DFT results

1. Sc2AlAs3 (scandium aluminum arsenide) (P-6m2): PBE a 3.829 Å, lattice constant c 9.658 Å, ρ_calc 4.626 g/cm^3, mean nearest-neighbour distance 2.725 Å
2. A-type Gd2O3: PBEsol a 3.705 Å, lattice constant c 5.834 Å, ρ_calc 8.677 g/cm^3, mean nearest-neighbour distance 2.299 Å [lab value: Gd2O3 (Ia-3): density 7.6 g/cm³ (X-ray density)]
3. Na2PtO2 (sodium platinum oxide) (Immm), -2.4% biaxial strain in the (001) plane: PBE a 3.098 Å, unit cell dimension b 4.531 Å, lattice constant c 9.765 Å, ρ_calc 6.615 g/cm^3, mean nearest-neighbour distance 2.153 Å, smallest first-neighbour distance of oxygen 2.059 Å [lab value: Na2PtO2 (Immm): a = 3.119, b = 4.585, c = 9.588 Å (diffraction, on the paper's own axes)]
4. SrMnO3 (C2221): PBE+U a 5.531 Å, unit cell dimension b 9.556 Å, lattice constant c 9.232 Å [lab value: a = 5.444, b = 9.421, c = 9.063 Å (4-layer polytype, powder, 100 K, combined neutron and synchrotron X-ray Rietveld refinement, on the paper's own axes)]
5. Ni4GeSi3 (Pm), +1.5% uniaxial strain along [100]: PBE a 5.329 Å, unit cell dimension b 3.345 Å, lattice constant c 5.687 Å, ρ_calc 6.415 g/cm^3, mean nearest-neighbour distance 2.310 Å, smallest first-neighbour distance of germanium 2.362 Å
6. ErNi2B2 (erbium nickel boride) (C2/c): PBE a 8.362 Å, unit cell dimension b 5.197 Å, lattice constant c 6.861 Å, conventional unit-cell parameter β 126.9 deg
7. In2GaAlO6 (P-6m2): PBEsol a 3.292 Å, lattice constant c 11.97 Å, ρ_calc 6.243 g/cm^3, mean nearest-neighbour distance 1.963 Å
8. PtBiSb (platinum bismuth antimonide) (R3): r2SCAN a 9.382 Å, lattice constant c 11.52 Å, ρ_calc 11.94 g/cm^3, mean nearest-neighbour distance 2.725 Å, smallest first-neighbour distance of antimony 2.677 Å, distance from antimony to the furthest atom in its first coordination sphere 2.919 Å
9. WMoS3Se (P3m1), +3% uniaxial strain along [1-100]: PBE+D3(BJ) a 3.249 Å, lattice constant c 24.44 Å, ρ_calc 6.885 g/cm^3, mean nearest-neighbour distance 2.426 Å, smallest first-neighbour distance of tungsten 2.406 Å, distance from tungsten to the furthest atom in its first coordination sphere 2.548 Å
10. Al6ScInN8 (aluminum scandium indium nitride) (R-3m): PBE a 2.978 Å, lattice constant c 58.67 Å, ρ_calc 4.794 g/cm^3, mean nearest-neighbour distance 2.086 Å, smallest first-neighbour distance of aluminum 2.048 Å, distance from aluminum to the furthest atom in its first coordination sphere 2.082 Å
11. intermetallic CoCu3 (Fm-3m): PBE a 5.737 Å, ρ_calc 8.781 g/cm^3, mean nearest-neighbour distance 2.484 Å
12. Al3As2PO12 (C2), +0.8% uniaxial strain along [001]: PBE a 8.788 Å, unit cell dimension b 5.142 Å, lattice constant c 11.45 Å, ρ_calc 2.913 g/cm^3, mean nearest-neighbour distance 1.667 Å, smallest first-neighbour distance of oxygen 1.538 Å